First-principles data

With MACE-MPA-0 (machine-learned potential), we obtain for TiHfN2O [Cm, no. 8] an average volume per atom of 11.1 Å3/atom. Experiment gives BiPbO2Cl (Cmcm) a volume of 19.49 Å³/atom (diffraction). With r2SCAN+rVV10, we obtain for perite (BiPbO2Cl) an average volume per atom of 19.3 Å3/atom. In experiments on WNa2O4 (Fd-3m) at ambient pressure, the volume is 13.59 Å³/atom (298 K, diffraction). Calculations on cubic WNa2O4 (under an applied pressure of 10 GPa) with PET-OMAD-S (machine-learned potential) yield an average volume per atom of 11.9 Å3/atom. With DFT-PBEsol, we obtain for GeSi7 [Cm, no. 8] (under an applied pressure of 2 GPa) an average volume per atom of 19.9 Å3/atom. Calculations on Al12CuAuPt2 [P3m1, no. 156] (under an applied pressure of 20 GPa) with DFT-PBEsol yield an average volume per atom of 14.1 Å3/atom. With PET-OMat-S (machine-learned potential), we obtain for Cu3Al5 [Pmm2] (-1.5% uniaxial strain along [001]) an average volume per atom of 14.3 Å3/atom. With DFT-PBE, we obtain for BaCaTi2O6 [P4/mmm] an average volume per atom of 12.4 Å3/atom. With DFT-PBE, we obtain for ZrHfN2 [P-6m2, no. 187] an average volume per atom of 11.9 Å3/atom. With DFT-PBEsol, we obtain for GeSi3 [P3m1, no. 156] an average volume per atom of 20.6 Å3/atom. As measured, SnO2 (P42/mnm) has a volume of 11.92 Å³/atom (diffraction). Calculations on SnO2 [P6_222, no. 180] with DFT-PBE yield an average volume per atom of 23.2 Å3/atom. In experiments on unstrained RuZr (Pm-3m), the volume is 17.21 Å³/atom (diffraction). Calculations on B2 RuZr (+1.2% (001) biaxial strain) with DFT (LDA) yield an average volume per atom of 16.8 Å3/atom. Calculations on CuRb5Se3 [P-62m, no. 189] (+1% (11-20) biaxial strain) with DFT-PBE yield an average volume per atom of 41.9 Å3/atom. With GFN1-xTB (tight binding), we obtain for AlIn5N6 [P31m, no. 157] an average volume per atom of 16.5 Å3/atom. In the lab, CoFe (Pm-3m) shows a volume of 11.66 Å³/atom (diffraction). With rev-vdW-DF2, we obtain for α′-CoFe an average volume per atom of 11.2 Å3/atom. As measured, BAs (F-43m) at ambient pressure has a volume of 13.63 Å³/atom (diffraction). With PET-MAD-S 1.6 (machine-learned potential), we obtain for cubic BAs (under an applied pressure of 3 GPa) an average volume per atom of 13.4 Å3/atom. Calculations on Cd2OS [P3m1, no. 156] (+2.4% (0001) biaxial strain) with PET-OMat-S+D3(BJ) (machine-learned potential) yield an average volume per atom of 21.1 Å3/atom.